Simulation summary

formula, symmetry, case, functional, remark, result, observed
2H-aluminum nitride, -, under biaxial strain of -1% in the (0001) plane, PBE, without LO-TO splitting, highest optical phonon frequency at Γ 714 cm-1, "AlN (F-43m): highest zone-centre phonon 646 cm⁻¹ (film, infrared spectroscopic ellipsometry)"
Ca2ZrSnO6, P4/mmm, -, PBE, doubtful, hole effective mass mh* harmonically averaged over directions 1.450 m0, -
Cd6As3Sb, R-3m, -, LDA, -, formation energy from the elements 0.16 eV/atom, -
Ca3Zn6As3BiP2, P31m, uniaxial [11-20] strain of -1.6%, PBE, -, mean atomic volume 21.6 Å^3/atom, -